Calculated properties

We ran EAM (force field) on MgFePd₆ (space group #123) (biaxial ε∥ = -1%, (001) plane) and found that its atomic volume is 15.0 Å³/atom. We ran r²SCAN on PdNiInSn (space group #99) and found that its atomic volume is 17.7 Å³/atom. When Fe₇InAl₄ (space group #164) is calculated with r²SCAN, the atomic volume is 13.2 Å³/atom. When Ti₂Te (space group #194) is calculated with AM05, the atomic volume is 19.7 Å³/atom. When C6H14Cl4CoSb2 (space group P21/c) is calculated with rVV10, the atomic volume is 12.9 Å³/atom. We ran revTPSS on BaAl₂SnO₆ (space group #123) (under 12 GPa pressure) and found that its atomic volume is 10.1 Å³/atom. When Ga₂TeS (space group #187) (ordered, space group P3m1, 0% unlike pairs) is calculated with LDA, the atomic volume is 24.7 Å³/atom. When Ag3Ni (space group P4/mmm) is calculated with r²SCAN, the atomic volume is 15.5 Å³/atom. We ran PET-MAD-S 1.6+D3(BJ) (machine-learned potential) on carbon oxysulfide (space group #160) and found that its atomic volume is 21.4 Å³/atom. When CrSn2O6 (space group P42/mnm) is calculated with LAK, the atomic volume is 11.4 Å³/atom. When Bi₃GaS₃Te₃ (space group #6) is calculated with rev-vdW-DF2, the atomic volume is 29.5 Å³/atom. Measurements on ZrCoSn (P-62m) find a volume of 17.48 Å³/atom (diffraction). We ran PET-OMat-S (machine-learned potential) on ZrCoSn (space group P-62m) and found that its atomic volume is 17.7 Å³/atom. We ran GGA-PBEsol on NiAu₅ (space group #12) and found that its atomic volume is 15.9 Å³/atom. When SrMg2AlGe (space group I4mm) is calculated with GGA-PBEsol, the atomic volume is 23.9 Å³/atom. When InB₆Sb₇ (space group #146) is calculated with r²SCAN, the atomic volume is 20.0 Å³/atom. We ran HISS on Ni₃Te₄ (space group #166) (under 10 GPa pressure) and found that its atomic volume is 18.0 Å³/atom. When V₅RuGe₂ (space group #115) (-0.8% [100] uniaxial strain) is calculated with r2SCAN+SOC, the atomic volume is 13.1 Å³/atom. When LiHg₂GaSe₄ (space group #82) is calculated with HSE, the atomic volume is 26.2 Å³/atom. When WNi₃ (space group #59) is calculated with TM, the atomic volume is 11.6 Å³/atom. We ran GGA-PBEsol on Co₆CuNi₅ (space group #71) and found that its atomic volume is 10.5 Å³/atom. When Ti₆FeGa₂ (space group #189) is calculated with MACE-MPA-0 (machine-learned potential), the atomic volume is 15.8 Å³/atom. We ran GGA-PBEsol on Li₃MgIr₄Zn₄ (space group #8) and found that its atomic volume is 13.5 Å³/atom. When ScSnIO₆ (space group #149) is calculated with r²SCAN, the atomic volume is 12.3 Å³/atom. When RuFeCu₄ (space group #47) is calculated with SevenNet-0 (machine-learned potential), the atomic volume is 12.4 Å³/atom. We ran SG4 on Hf2IrPtCu2Al2 (space group P-4m2) and found that its atomic volume is 15.2 Å³/atom. When Ru₂NiAgAl₆ (space group #38) is calculated with HSE, the atomic volume is 13.8 Å³/atom. When γ′-trinickel aluminide (space group #221) is calculated with LDA (remark: doubtful), the atomic volume is 10.6 Å³/atom. We ran MACE-MPA-0 (machine-learned potential) on ZrTi₅O₈ (space group #65) and found that its atomic volume is 10.7 Å³/atom. When Ag₇Ga₃ (space group #12) is calculated with HSE, the atomic volume is 17.3 Å³/atom. We ran r²SCAN on MgHg₅SeTe₅ (space group #156) and found that its atomic volume is 34.0 Å³/atom. We ran MACE-MPA-0 (machine-learned potential) on Hf₂Ag₂ZnF₁₄ (space group #12) (under 5 GPa pressure) and found that its atomic volume is 13.7 Å³/atom. When ZrSnSe₂Te₂ (space group #164) is calculated with r2SCAN+rVV10, the atomic volume is 29.1 Å³/atom.